First-principles data

epsilon-TaN (P-62m, hexagonal) / vdW-DF-cx (remark: doubtful) / D(E) averaged from about 0.2 eV below to about 0.2 eV above EF 0.096 states/eV per atom
Al (Fm-3m), +0.5% biaxial strain in the (110) plane / DFT (PBEsol) / D(E) averaged from about 0.2 eV below to about 0.2 eV above EF 0.406 states/eV per atom / Fermi velocity averaged over the Fermi surface 14.34 10⁵ m/s / direction-averaged ωp 12.38 eV / directionally averaged resistivity–mean free path product 5.088 10⁻¹⁶ Ω m²; vs measured: unstrained Al (Fm-3m): plasma energy = 15.1 eV (Drude plasma energy), product of resistivity and mean free path = 7.6 10⁻¹⁶ Ω m² (single crystal, by Fuchs' model, residual resistivity against thickness)
TaW2N3 (P-6m2, hexagonal) / DFT (PBEsol) / D(E) averaged from about 0.2 eV below to about 0.2 eV above EF 0.409 states/eV per atom / GH 192.7 GPa / modulus of elasticity (Hill average) 496.3 GPa / elastic stiffness constant C11 673.3 GPa / elastic stiffness constant C12 189.6 GPa / elastic stiffness constant C13 262.7 GPa
fluorite-type PtIn2 / DFT (PBE) / D(E) averaged from about 0.2 eV below to about 0.2 eV above EF 0.393 states/eV per atom / Fermi velocity averaged over the Fermi surface 11.05 10⁵ m/s
alpha-Zr, under an applied pressure of 2 GPa / DFT (r2SCAN) / D(E) averaged from about 0.2 eV below to about 0.2 eV above EF 0.844 states/eV per atom / Fermi velocity averaged over the Fermi surface 3.774 10⁵ m/s / direction-averaged ωp 4.125 eV / intraband plasma energy for polarisation parallel to the basal plane 3.991 eV / free-carrier plasma energy in the c direction 4.381 eV / directionally averaged resistivity–mean free path product 14.33 10⁻¹⁶ Ω m²
InGaP2 (R-3m, rhombohedral) / AM05 / D(E) averaged from about 0.2 eV below to about 0.2 eV above EF 0.531 states/eV per atom / Fermi velocity averaged over the Fermi surface 7.045 10⁵ m/s
TiWN2 (P-6m2), on the lattice of HfWN2 / DFT (r2SCAN) / D(E) averaged from about 0.2 eV below to about 0.2 eV above EF 0.090 states/eV per atom
ZrTi3N4 (P4/mmm, tetragonal) / DFT (PBE) / D(E) averaged from about 0.2 eV below to about 0.2 eV above EF 0.411 states/eV per atom
fcc Ag, under +3% shear between [001] and [110] / SCC-DFTB (tight binding) / D(E) averaged from about 0.2 eV below to about 0.2 eV above EF 0.335 states/eV per atom / Fermi velocity averaged over the Fermi surface 11.68 10⁵ m/s / strain energy per atom 0.023 meV per atom / shearing stress (τ) 0.351 GPa
MoHfC2 (P-3m1, trigonal) / DFT (LDA) / D(E) averaged from about 0.2 eV below to about 0.2 eV above EF 0.389 states/eV per atom / Fermi velocity averaged over the Fermi surface 3.403 10⁵ m/s
delta-TiH2 (Fm-3m, cubic) / DFT (r2SCAN) / D(E) averaged from about 0.2 eV below to about 0.2 eV above EF 0.553 states/eV per atom / Fermi velocity averaged over the Fermi surface 1.975 10⁵ m/s / direction-averaged ωp 2.954 eV / directionally averaged resistivity–mean free path product 10.86 10⁻¹⁶ Ω m²
HfZr2TiN4 (I-4m2) / DFT (r2SCAN) / D(E) averaged from about 0.2 eV below to about 0.2 eV above EF 0.363 states/eV per atom / GH 167.0 GPa / modulus of elasticity (Hill average) 415.6 GPa / elastic stiffness constant C11 571.1 GPa / elastic stiffness constant C12 119.5 GPa / elastic stiffness constant C13 120.7 GPa
VWSi4 (P4/mmm, tetragonal) / DFT (PBE) / D(E) averaged from about 0.2 eV below to about 0.2 eV above EF 0.319 states/eV per atom
hexagonal NiTe / DFT (PBE) (remark: doubtful) / D(E) averaged from about 0.2 eV below to about 0.2 eV above EF 0.622 states/eV per atom
ScPt (Pm-3m, cubic), at the lattice parameters of ScRu / DFT (LDA) / D(E) averaged from about 0.2 eV below to about 0.2 eV above EF 0.573 states/eV per atom / Fermi velocity averaged over the Fermi surface 7.970 10⁵ m/s
β-Sn (I41/amd), at 8 GPa / DFT (r2SCAN) / D(E) averaged from about 0.2 eV below to about 0.2 eV above EF 0.390 states/eV per atom / Fermi velocity averaged over the Fermi surface 14.21 10⁵ m/s / direction-averaged ωp 9.601 eV / intraband plasma energy for polarisation parallel to the basal plane 9.762 eV / free-carrier plasma energy in the c direction 9.270 eV / directionally averaged resistivity–mean free path product 8.262 10⁻¹⁶ Ω m²
rutile IrO2, biaxially strained by +2.4% in the (001) plane / PW91 / D(E) averaged from about 0.2 eV below to about 0.2 eV above EF 0.511 states/eV per atom
HfTi2C3 (P-3m1, trigonal) / DFT (PBEsol) / D(E) averaged from about 0.2 eV below to about 0.2 eV above EF 0.148 states/eV per atom / GH 184.2 GPa / modulus of elasticity (Hill average) 446.2 GPa / elastic stiffness constant C11 498.4 GPa / elastic stiffness constant C12 131.1 GPa / elastic stiffness constant C13 144.3 GPa
Ni3Hf2S2 (R-3m, rhombohedral) / RPBE / D(E) averaged from about 0.2 eV below to about 0.2 eV above EF 0.659 states/eV per atom
NbTaRuC (P-6m2) / r²SCAN+SOC / D(E) averaged from about 0.2 eV below to about 0.2 eV above EF 0.570 states/eV per atom
gamma-TiAl (P4/mmm), at 8 GPa / DFT (PBE) / D(E) averaged from about 0.2 eV below to about 0.2 eV above EF 0.861 states/eV per atom / Fermi velocity averaged over the Fermi surface 3.823 10⁵ m/s / direction-averaged ωp 5.136 eV / intraband plasma energy for polarisation parallel to the basal plane 5.302 eV / free-carrier plasma energy in the c direction 4.787 eV / directionally averaged resistivity–mean free path product 8.264 10⁻¹⁶ Ω m²
TiTaC2 (P4/mmm, tetragonal), at the lattice parameters of ZrTaC2 / DFT (r2SCAN) / D(E) averaged from about 0.2 eV below to about 0.2 eV above EF 0.322 states/eV per atom / Fermi velocity averaged over the Fermi surface 6.567 10⁵ m/s
MoTi2N3 (I4/mmm, tetragonal) / LDA (VWN) / D(E) averaged from about 0.2 eV below to about 0.2 eV above EF 0.502 states/eV per atom
Cu3Au-type HfRh3, biaxially strained by -2.4% in the (001) plane / DFT (PBEsol) / D(E) averaged from about 0.2 eV below to about 0.2 eV above EF 0.862 states/eV per atom / Fermi velocity averaged over the Fermi surface 4.437 10⁵ m/s / direction-averaged ωp 6.183 eV / intraband plasma energy for polarisation parallel to the basal plane 6.312 eV / free-carrier plasma energy in the c direction 5.917 eV / directionally averaged resistivity–mean free path product 7.003 10⁻¹⁶ Ω m²